Calculated properties

Ag4Co2Ni5 (Cm, monoclinic); HSE06 hybrid DFT (remark: doubtful: it includes the strain energy of another functional's geometry); enthalpy of formation 0.15 eV atom⁻¹
TiTaNi5Pt (Pmm2); PET-OMat-S (machine-learned potential); enthalpy of formation -0.44 eV atom⁻¹
K2S3 (potassium trisulfide) (Cmc21, orthorhombic); evGW0@r²SCAN; calculated band-gap energy 3.42 eV
Co6In2SnSb (P-6m2); DFT (PBEsol); density of states within about 0.2 eV of the Fermi energy 1.447 states/eV per atom; spin polarisation near the Fermi level -56.56 %; maximum atom-resolved spin moment 1.147 Bohr magnetons
UIrGa5 (P4/mmm), +1.5% uniaxial strain along [100], other dimensions held; HSE06 hybrid DFT; calculated band-gap energy 0.00 eV
Mo2NiSi2 (C2/m, monoclinic); r2SCAN meta-GGA; average Ni-site bond length (4 nearest neighbors) 2.205 Å
CrWO6, two-dimensional structure; DFT (PBEsol) (remark: doubtful); electron affinity (EA) 8.08 eV
V2ZrN (Cmmm, orthorhombic), pressure: 5 GPa; revTPSS; density of states within about 0.2 eV of the Fermi energy 0.970 states/eV per atom; average Fermi velocity 2.164 10⁵ m/s
Mo2Hf3C2N3 (R3m, rhombohedral), pressure: 2.5 GPa; DFT (PBEsol); average volume per atom 11.0 Å^3/atom
Nb2RuIrO8 (Imm2); sX-LDA; magnetic moment per atom 0.08 μB per atom
CuAgCo2 (R-3m, rhombohedral), parallel spin alignment; r2SCAN meta-GGA; density of states within about 0.4 eV of the Fermi energy 0.608 states/eV per atom; spin polarisation near the Fermi level -54.24 %; maximum atom-resolved spin moment 1.914 Bohr magnetons
Cu4Ti3 (I4/mmm, tetragonal), ε_biax = +1.2% in the (001) plane; PET-OMat-S (machine-learned potential); average volume per atom 14.2 Å^3/atom; vs measured: unstrained Cu4Ti3 (I4/mmm): volume = 13.86 Å³/atom (diffraction)
InPt4Ce (F-43m, cubic), ε_biax = -1% in the (001) plane; HSE06 hybrid DFT (remark: doubtful: the average over energy may be far from the value at the Fermi level itself, and can even change the other way); density of states within about 0.2 eV of the Fermi energy 0.539 states/eV per atom
ordered GaTe0.5S0.5 (P4/mmm, tetragonal); revTPSS; calculated band-gap energy 0.00 eV
ZrSc8N6 (R-3, rhombohedral); MACE-MPA-0 (machine-learned potential); elastic modulus C44 47.72 GPa; isotropic Poisson ratio (VRH) 0.247; polycrystalline longitudinal elastic wave velocity vl 7.352 km/s; isotropic aggregate VS 4.262 km/s; Debye temperature (elastic) 580.0 K
Co4N (Pm-3m), at 8 GPa; vdW-DF2; density of states within about 0.2 eV of the Fermi energy 1.445 states/eV per atom; spin polarisation near the Fermi level -79.02 %; maximum atom-resolved spin moment 1.897 Bohr magnetons; vs measured: Co4N (Pm-3m): ordered moment = 1.75 μB (film, for Co, 17 K, polarised neutron reflectivity at 0.5 T)
Ni2Co3 (P4/mmm, tetragonal); PET-OMat-S (machine-learned potential); softest optical mode frequency at q = 0 (negative if unstable) 69.96 cm-1
K2GeBr4 (I4/mmm, tetragonal); r2SCAN meta-GGA; Debye temperature (elastic) 164.8 K
Ni2Lu2O7 (Fd-3m, cubic); PET-OMAD-S (machine-learned potential); bulk modulus B 262 GPa
In4Al3N4P3 (Imm2, orthorhombic); DFT-LDA; calculated band-gap energy 0.00 eV
MnNi3Co (I4mm); HSE06 hybrid DFT; magnetic moment per atom 1.65 μB per atom
spinel zinc gallate, +1.5% equibiaxial strain in (001), other strain components zero; DFT (PBEsol) (remark: doubtful); hole eff. mass (directional harmonic avg.) 1.639 mₑ
BaCaTi2O6 (Pmm2), -1.2% biaxial strain in the (100) plane; r2SCAN meta-GGA; average volume per atom 12.1 Å^3/atom
C7H3ClN2O2 (P-1, triclinic), pressure: 3 GPa; rVV10 (remark: doubtful); average electron effective mass 6.88 mₑ